formula, space group, expt., method, result
Cs3Eu4Cl12, No. 204, -, r2SCAN+rVV10, m(Eu) 6.65 Bohr magnetons
KNiAsF6, P3, -, r2SCAN+U, m(Ni) 1.72 Bohr magnetons
ZrCo4Au, F-43m, -, DFT (r2SCAN), m(Zr) -0.41 Bohr magnetons; m(Co) 1.83 Bohr magnetons
BaSr4Ir, C2/m, -, DFT (r2SCAN), m(Ba) 0.11 Bohr magnetons; m(Ir) 0.12 Bohr magnetons
NaPdH2F8, P-1, -, r2SCAN+rVV10, m(Pd) 0.36 Bohr magnetons
Ba3CuTi2O8, No. 12, -, r2SCAN+U, m(Cu) 0.73 Bohr magnetons
Li2Tl2IrO6, No. 12, -, DFT (r2SCAN), m(Ir) 0.50 Bohr magnetons
CrSCl, No. 160, -, r2SCAN+rVV10, m(Cr) 2.78 Bohr magnetons; m(S) -0.13 Bohr magnetons
CaPuO2(SeO3)2, P-1, -, DFT (r2SCAN), m(Pu) 1.64 Bohr magnetons
CaMgPuN3, No. 11, -, DFT (r2SCAN), m(Pu) 3.02 Bohr magnetons
Ti2N, No. 164, -, DFT (r2SCAN), m(Ti) 0.11 Bohr magnetons
Cs3BaCe2S6, No. 12, -, r2SCAN+rVV10, m(Ce) 0.56 Bohr magnetons
MnFeO4, P2/c, -, r2SCAN+U, m(Mn) 2.70 Bohr magnetons; m(Fe) 3.54 Bohr magnetons
Co4MnS8, No. 12, -, DFT (r2SCAN), m(Mn) 3.46 Bohr magnetons
Co2Ni5Pt2, No. 12, -, DFT (r2SCAN), m(Co) 2.12 Bohr magnetons; m(Pt) 0.34 Bohr magnetons
NaMgPuCl6, P-31c, -, r2SCAN+U, m(Pu) 4.72 Bohr magnetons
L11 CoPt, No. 166, "CoPt (P4/mmm): ordered moment 1.7 μB (for Co, on a powder), ordered moment 0.25 μB (powder, for Pt, neutron diffraction)", DFT (r2SCAN), m(Co) 2.09 Bohr magnetons; m(Pt) 0.31 Bohr magnetons
UP2S7, No. 70, -, r2SCAN+rVV10, m(U) 1.90 Bohr magnetons
CaMn(PO4)2, P-3, -, r2SCAN+U, m(Mn) 2.60 Bohr magnetons
Zr2Ni17, No. 166, -, DFT (r2SCAN), m(Zr) -0.14 Bohr magnetons
Cu3AmTe3, R-3, -, DFT (r2SCAN), m(Cu) -0.06 Bohr magnetons; m(Am) 6.40 Bohr magnetons; m(Te) -0.07 Bohr magnetons
CuU2Si2O10(OH)2·6H2O, P-1, -, r2SCAN+U, m(Cu) 0.77 Bohr magnetons
RhPd12Pt3, No. 123, -, DFT (r2SCAN), m(Rh) 1.28 Bohr magnetons
MoPt12Ga3, No. 123, -, DFT (r2SCAN), m(Mo) 0.65 Bohr magnetons